optB86b-vdW gives RbLiO in P4/nmm a V/N of 15 Å^3/atom. As measured, RbLiO (Pnma) has a volume of 17.11 Å³/atom (diffraction).
HSE06 hybrid DFT predicts that BiGa2Al(BO3)4 in C2 has a theoretical band gap Eg of 5.4 eV.